Simulation summary

Within optB86b-vdW, In2AsP [Cm] (remark: doubtful: it includes the strain energy of another functional's geometry) is found to have an energy of mixing from InP and InAs in the P63mc structure of 6.359 meV/atom. Within MACE-MPA-0+D3(BJ) (machine-learned potential), the (11-20) surface of InGaN2 (indium gallium nitride) [R-3m] (7.8 Å thick) is found to have a surface energy of 1.78 J/m2. S_Mo^0 in 2H-moly disulfide (24-atom supercell, S-rich conditions) was studied in PBE+D3(BJ), where its formation energy equals 2.88 eV. A (001) slab of copper (~11 Å thick) was studied in GGA-PBE, where its work function equals 4.61 eV. Hf5Se6Te4 [P3m1] was studied in PBE+D3(BJ), where its density of states within about 0.4 eV of the Fermi level equals 0.216 states/eV per atom, its shear modulus (Hill average) equals 24.15 GPa, its Young's modulus (Hill average) equals 58.21 GPa, its elastic constant C11 equals 92.54 GPa, its elastic constant C12 equals 16.77 GPa and its elastic constant C13 equals 11.57 GPa. The (001) surface of Al4GeO8 [C2/m] (22.7 Å thick) was studied in GGA-PBE, where its electron affinity equals 4.52 eV. Within PET-OMat-S (machine-learned potential), the (100) surface of Ta-Ni compound TaNi3 [Pmmn] (6.4 Å thick) is found to have a surface energy of 2.33 J/m2. V_W^0 (6-fold site) in W2As3 (tungsten arsenide) [C2/m] (30-atom supercell, As-rich conditions) was studied in MACE-MPA-0 (machine-learned potential), where its formation energy equals 1.32 eV. Within GGA-PBEsol, a neutral H interstitial in Mo3CrN4 [P-6m2] (32-atom cell) is found to have a largest shift of a host atom of 0.055 Å. Within WC, the (110) surface of K2Se3 [Cmc21] (6.0 Å film) is found to have a calculated band gap of 1.36 eV. Within PET-OMAD-S (machine-learned potential), Sb_W in WMoN2 (tungsten molybdenum nitride) [Pmm2] (substituted fraction x = 1/8) is found to have a substitution energy of 3.20 eV. Within PW91, the (100) surface of CaAgCoAs2 (calcium silver cobalt arsenide) [I-4m2] (4.1 Å thick) (remark: doubtful: it includes the strain energy of another functional's geometry) is found to have a surface energy of 0.46 J/m2. Al6Ga2SiN7 [Pm] (dopants far apart) was studied in GGA-PBEsol, where its interaction energy of the pair (negative for attraction) equals -0.958 eV. In6Te2SeS3 [Cm] was studied in PBE+D3(BJ) (remark: doubtful: the gap is so narrow that the bands may be inverted), where its mean electron effective mass equals 0.08 m_e. A sheet of 3R-WS2 [R3m] (1 layer) was studied in DFT-LDA (remark: doubtful: it includes the strain energy of another functional's geometry), where its formation energy equals -1.00 eV/atom. V_Al^0 in Sc3AlN4 (scandium aluminum nitride) [C2/m] (32-atom simulation cell) was studied in GGA-PBE (remark: doubtful: the moment doesn't fit the electron count, so bands are partly filled on this k-mesh), where its net spin moment of the cell equals 0.580 μB and its largest spin moment on one atom equals 0.077 μB. Within WC, φ-AgIn2 [I4/mcm] (remark: doubtful: it includes the strain energy of another functional's geometry) is found to have a formation energy of -0.03 eV/atom. Within HSE06@PBE, GaAl2Sb3 (gallium aluminum antimonide) [P3m1] is found to have a calculated smallest direct gap of 0.953 eV. Within DFT-LDA, the Pd-Ni-Au-Ag compound PdNiAuAg [Cm] is found to have a largest spin moment on one atom of 0.368 μB. Y substituting for Hf in HfNbC2 [P4/mmm] (1 in 8) was studied in PET-OMAD-S (machine-learned potential), where its substitution energy equals 1.80 eV. Within DFT-LDA, the (010) surface of BaSbBr [Fdd2] (12.8 Å thick) is found to have an electron affinity of 3.58 eV. Within GGA-PBEsol, the (010) surface of Te2GeO6 [P2_1/c] (13.8 Å thick) is found to have a surface energy of 0.80 J/m2. Within GGA-PBEsol, In_Ag in Ru-Ni-Ag-Al compound RuNiAgAl2 [I4mm] (substituted fraction x = 1/5) is found to have a lattice constant a of 3.000 Å, a lattice constant c of 15.12 Å, a mean distance from the doped site to its 14 nearest neighbours of 2.870 Å and a change in volume per atom of 1.318 %. Within GGA-PBE, platinum digermanide [Pnnm] is found to have a volume of 18.2 Å³/atom. In the lab, it shows a volume of 17.39 Å³/atom (diffraction).